DFT results

Task: estimate the a Pourbaix diagram (r2SCAN, with tabulated energies of ions and oxides) result for Zr5C4 [R-3m] (pH: 0).
Answer: ΔG_pbx (pH 0, 0.34 V) 3.48 eV/atom, proportion of atoms other than O and H forming aqueous or gaseous species at 0.34 V and pH 0 44 % and V(O-containing solid products)/V(parent) at pH 0, E = 0.34 V 1.4

Task: estimate the a Pourbaix diagram (r2SCAN, with tabulated energies of ions and oxides) result for Co3Ir5 [C2/c] (pH: 0).
Answer: ΔG_pbx (pH 0, 0.34 V) 0.64 eV/atom, proportion of atoms other than O and H forming aqueous or gaseous species at 0.34 V and pH 0 38 % and V(O-containing solid products)/V(parent) at pH 0, E = 0.34 V 0.0